DFT results

Q: What does r2SCAN give for Al3IrRu4NbTi (Amm2, no. 38) ((100) biaxial strain, ε∥ = -2.25%, ε⊥ = 0)?
A: The computed VBM–CBM gap is 0.00 eV.

Task: estimate the HSE06 result for the lanthanum indium nitride LaIn2N3 (P-3m1, no. 164).
Answer: computed VBM–CBM gap 1.28 eV

Q: What does GW (G0W0@PBE) give for the gallium aluminum arsenide GaAl3As4 (Amm2, no. 38) (uniaxial [100] strain of +3%)?
A: The computed VBM–CBM gap is 1.64 eV.
Measurements on unstrained Ga0.25Al0.75As (alloy, F-43m) find a band gap of 2.0 eV (300 K, indirect, Schottky barrier photoresponse).

Q: What does WC give for the titanium chromium nitride TiCr3N4 (Pm-3m, no. 221) (remark: not the ground state)?
A: The computed VBM–CBM gap is 0.00 eV.

Q: What does HSE06 give for hafnium(IV) selenide (P42/nmc, no. 137) (at a pressure of 1.5 GPa)?
A: The computed VBM–CBM gap is 0.82 eV.
In experiments on HfSe2 (CdI2-type layered hexagonal, P-3m1) at ambient pressure, the band gap is 1.22 eV (single crystal, 300 K, optical absorption).

Q: What does PBE give for MnFeAs (P4/nmm) (+1.5% uniaxial strain along [110])?
A: The computed VBM–CBM gap is 0.00 eV.

Q: What does PBE give for an ultrathin sheet of hafnium titanium sulfide HfTiS6 (biaxially strained in plane by +2%)?
A: The computed VBM–CBM gap is 0.65 eV.

Task: estimate the rSCAN result for FeS (P63/mmc) (at 2 GPa) (remark: doubtful).
Answer: computed VBM–CBM gap 0.00 eV
Measurements on FeS (P-62c) find a band gap of 0.1 eV (p-type).

Q: What does revPBE give for the potassium lanthanum hafnium oxide KLaHf2O6 (Fm-3m, no. 225)?
A: The computed VBM–CBM gap is 2.59 eV.

Q: What does PBE give for Sn3SiO8 (R-3, no. 148) (under biaxial strain of +0.5% in the (0001) plane)?
A: The computed VBM–CBM gap is 1.29 eV.

Q: What does PBEsol+D3 give for MgB2I8 (P-3m1, no. 164)?
A: The computed VBM–CBM gap is 0.65 eV.

Task: estimate the HSE06@PBE result for CsLiWO4 (I-4).
Answer: computed VBM–CBM gap 6.18 eV